Simulation summary

* In3Au3Sr in Pmmn, #59: r2SCAN meta-GGA unit-cell parameter a 4.587 angstrom, length of lattice vector b 7.822 angstrom, lattice parameter c 9.168 angstrom [experimental value: a = 4.553 Å (X-ray diffraction, on the paper's own axes)]
* Ga2AuBa in Cmcm, #63: r2SCAN meta-GGA unit-cell parameter a 4.367 angstrom, length of lattice vector b 12.46 angstrom, lattice parameter c 7.297 angstrom, ρ_calc 7.928 g/cm³, average nearest-neighbour interatomic distance 2.849 angstrom, smallest interatomic separation 2.654 angstrom
* Ga2InPtLa in P4/nmm, #129: r2SCAN meta-GGA unit-cell parameter a 4.438 angstrom, lattice parameter c 10.94 angstrom
* GeSi3C3Sn in P1, #1, As substitutional on C (AsC) (site 6 of 6), 1 in every 12 substituted: r2SCAN meta-GGA unit-cell parameter a 3.373 angstrom, length of lattice vector b 6.047 angstrom, lattice parameter c 11.86 angstrom, average of the 4 shortest interatomic distances from the doping site 2.375 angstrom, relative variation of the volume per atom 4.505 %
* In4IrLa in Pmma, #51: r2SCAN meta-GGA unit-cell parameter a 8.459 angstrom, length of lattice vector b 4.465 angstrom, lattice parameter c 7.497 angstrom
* CrInS3, sheet: r2SCAN meta-GGA unit-cell parameter a 3.744 angstrom, length of lattice vector b 6.170 angstrom, vertical distance between the top and bottom atoms 6.614 angstrom
* SnCaSr in P31m, #157: r2SCAN meta-GGA unit-cell parameter a 8.490 angstrom, lattice parameter c 5.073 angstrom
* Ga2Hf6N in P4/mmm, #123: r2SCAN meta-GGA unit-cell parameter a 4.360 angstrom, lattice parameter c 8.576 angstrom, ρ_calc 12.47 g/cm³, average nearest-neighbour interatomic distance 2.565 angstrom, nearest-neighbor distance averaged over Hf atoms 2.469 angstrom